Simulation summary

formula & space group & system & theory & remark & result & measured \\
\hline
Ag8SeF6 & R-3 & - & DFT-PBEsol & - & incompressibility 40 GPa & - \\
PtPdSr2As2 & Pc & - & SOGGA & - & average volume per atom 22.5 Å³ per atom & - \\
Ga2PtRh3 & P2/m & +1% (001) biaxial strain & DFT-r2SCAN & - & cell length a 4.582 angstrom; cell length b 2.880 angstrom; lattice constant c 6.499 angstrom; theoretical density 12.61 g/cm3; mean NN distance 2.564 angstrom; shortest bond length from Pt to its first coordination sphere 2.631 angstrom & - \\
ZnSiN2 & P3m1 & at 6 GPa & DFT-r2SCAN & - & volume change -2.930 % & - \\
half-Heusler SnPdZr & - & +2% (111) biaxial strain & SCAN0 & - & average volume per atom 21.5 Å³ per atom & unstrained SnPdZr (F-43m): volume = 21.05 Å³/atom (diffraction) \\
AgBC4P2N2 & Cmm2 & - & DFT-r2SCAN & - & theoretical density 1.898 g/cm3; mean NN distance 1.456 angstrom; cell length a 8.186 angstrom; cell length b 9.166 angstrom; lattice constant c 5.987 angstrom; average N nearest-neighbor distance 1.151 angstrom & - \\
Ga6AlSb7 & R3m & - & DFT (LDA) & doubtful: the gap is so narrow that the bands may be inverted & CBM effective mass 0.02 m_e & - \\
Ir3Ru3W2 & Amm2 & - & PET-OMAD-S (machine-learned potential) & - & average volume per atom 14.1 Å³ per atom & - \\